Q: What does PBEsol give for LaTi2SnC in P4/mmm, #123?
A: The enthalpy of formation is -0.31 eV atom⁻¹.

Q: What does r2SCAN give for Cd3InGa8 in P-4m2, #115?
A: The density of electronic states g(E) within roughly 0.4 eV on either side of the Fermi level is 0.362 states/eV per atom and the highest phonon frequency at q = 0 for the cell used in the calculation is 216.2 cm⁻¹.

Task: estimate the PBEsol+SOC result for PbSn3Se4 in Cmmm, #65 (remark: doubtful: it includes the strain energy of another functional's geometry).
Answer: enthalpy of formation -0.46 eV atom⁻¹

Task: estimate the r2SCAN result for Cs2AcLaTeS3 in Pm (on the lattice of Cs2AcLaSeS3).
Answer: calculated bandgap 2.21 eV

Task: estimate the SCAN+rVV10 result for MgAg2SiS4 in I-42m.
Answer: enthalpy of formation -0.79 eV atom⁻¹

Task: estimate the r2SCAN result for MgCdPd3Si in R3m, #160.
Answer: density of electronic states g(E) within roughly 0.4 eV on either side of the Fermi level 0.258 states/eV per atom and highest phonon frequency at q = 0 for the cell used in the calculation 420.4 cm⁻¹

Task: estimate the LDA result for Al4PBiSb2 in P-4m2, #115.
Answer: electron effective mass m* 0.10 m_0

Q: What does HSEsol give for ScSb in P63/mmc (at 0.5 GPa)?
A: The calculated bandgap is 0.00 eV.

Task: estimate the PET-OMat-S (machine-learned potential) result for CaLaAgSeTe2 in Cmcm, #63 (remark: without LO-TO splitting).
Answer: highest Γ-point phonon frequency 156 cm⁻¹

Task: estimate the PET-MAD-S 1.6 (machine-learned potential) result for Cs2KBr3 in P-3m1, #164.
Answer: c44 10.51 GPa, Poisson's ratio (Hill) 0.273, longitudinal wave speed cL in a polycrystal 2.434 km s⁻¹, transverse elastic wave velocity in the polycrystal 1.360 km s⁻¹ and elastic Debye temperature θD 127.5 K

Q: What does HSE06+D3(BJ) give for NbW2S4Te2 in Cm (at 4.5 GPa)?
A: The atomic volume is 18.0 Å3/atom.

Q: What does r2SCAN give for AgCu5 in P-62m, #189?
A: The density of electronic states g(E) within roughly 0.2 eV on either side of the Fermi level is 0.301 states/eV per atom, the Drude plasma energy ħω_p averaged over directions is 8.448 eV, the intraband plasma energy for polarisation parallel to the basal plane is 8.460 eV, the bare c-axis plasma frequency ωp,c is 8.424 eV, the mean ρ0 × λ over crystal directions is 7.376 10⁻¹⁶ Ω m² and the ρλ figure of merit for basal-plane transport is 7.159 10⁻¹⁶ Ω m².

Task: estimate the r2SCAN result for Te in P3121, #152 (+1% strain along [0001], no Poisson relaxation).
Answer: lowest optical phonon frequency at Γ (imaginary shown as negative) 79.61 cm⁻¹

Task: estimate the r2SCAN result for Ba6SrCa2Zn3 in Cmm2, #35 ((001) in-plane biaxial strain of +3%, no out-of-plane cell relaxation).
Answer: density of electronic states g(E) within roughly 0.4 eV on either side of the Fermi level 1.155 states/eV per atom, strain-induced change in total energy 8.479 meV per atom and half-trace of the in-plane stress tensor (compression negative) 0.962 GPa

Task: estimate the PBEsol result for Ga2O3 in R3m.
Answer: calculated bandgap 1.95 eV
Experimentally, Ga2O3 (phase not stated) has a band gap of 4.8 eV (native surface oxide on Ga).

Task: estimate the PBEsol result for Ba6AlGaO10 in I-42m, #121.
Answer: enthalpy of formation -2.51 eV atom⁻¹

Q: What does r2SCAN give for CsKCdS2 in P3m1?
A: The calculated bandgap is 0.99 eV.

Task: estimate the r2SCAN result for V8NiPd2Pt in C2/m.
Answer: mass density 9.020 g/cc, average nearest-neighbor distance ⟨dNN⟩ 2.572 Å, unit-cell parameter a 8.015 Å, lattice parameter b 6.702 Å, c-axis length 6.319 Å and interaxial angle β in the conventional cell 108.5 degrees

Q: What does PET-MAD-S 1.6 (machine-learned potential) give for HfTa2W3 in Amm2, #38?
A: The lowest optical phonon frequency at Γ (imaginary shown as negative) is 84.05 cm⁻¹.

Task: estimate the PBEsol result for Sc4S in R-3m, #166 (under 1 GPa).
Answer: atomic volume 21.5 Å3/atom

Task: estimate the PBEsol result for CuNb2Sb3 in P-4m2, #115 (+0.75% uniaxial deformation along [001]).
Answer: lowest optical phonon frequency at Γ (imaginary shown as negative) 91.03 cm⁻¹

Q: What does optPBE-vdW give for periclase (MgO) (-2% uniaxial deformation along [001])?
A: The atomic volume is 9.5 Å3/atom.
As measured, unstrained MgO (Fm-3m) has a volume of 9.34 Å³/atom (diffraction).

Q: What does PBEsol give for Ba3Sn2O7 in Cmmm, #65 (+1% isotropic strain within the (001) plane)?
A: The calculated lowest direct bandgap is 1.919 eV.

Q: What does PBEsol give for AlTe in Fm-3m, #225 (+0.75% uniaxial deformation along [001])?
A: The atomic volume is 24.4 Å3/atom.

Task: estimate the r2SCAN result for Mg5Hg3S8 in P3m1 (remark: without LO-TO splitting).
Answer: highest Γ-point phonon frequency 406 cm⁻¹

Task: estimate the HSE03 result for BeHg2Zn2Se5 in I-4m2, #119.
Answer: calculated bandgap 1.19 eV

Task: estimate the r2SCAN+D3(BJ) result for CaCdAsH in P63mc, #186.
Answer: εs 15.0

Task: estimate the B1WC result for ScIn2Ga2N5 in Imm2, #44.
Answer: calculated lowest direct bandgap 1.924 eV

Q: What does PBEsol give for V2AlC MAX phase (-0.5% isotropic strain within the (11-20) plane)?
A: The lowest optical phonon frequency at Γ (imaginary shown as negative) is 112.2 cm⁻¹.

Q: What does PBEsol give for LaRu2SiAs in I4mm, #107 ((001) in-plane biaxial strain of +1%, no out-of-plane cell relaxation)?
A: The density of electronic states g(E) within roughly 0.2 eV on either side of the Fermi level is 0.443 states/eV per atom, the strain-induced change in total energy is 4.172 meV per atom and the half-trace of the in-plane stress tensor (compression negative) is 3.727 GPa.

Task: estimate the LDA result for Hg2CuTi-type Ti2CoGa.
Answer: enthalpy of formation -0.32 eV atom⁻¹

Task: estimate the r2SCAN+SOC result for VWMoSi6 in Fmm2, #42.
Answer: enthalpy of formation -0.38 eV atom⁻¹